Simulation summary

compound  symmetry  theory  electronic permittivity by r2SCAN  measured
Cl8Li3NaZn2  P1  r²SCAN  2.52  -
As2Ga2O7Rb2  P-3m1  r²SCAN  2.80  -
AlSb  F-43m  r²SCAN  10.21  electronic permittivity = 10.24 (cubic)
NaTaO3  R3c  r²SCAN  4.61  -
beta-GaS  P63/mmc  r²SCAN  5.55  electronic permittivity = 6.54 (beta, hexagonal layered, single crystal, in the basal plane, 300 K, refractive index dispersion from transmission and reflection)
AlHg2PSe2  Imm2  r²SCAN  9.10  -
NaTlB2S6  P1  r²SCAN  5.03  -
C2HgMgO6  R-3  r²SCAN  3.34  -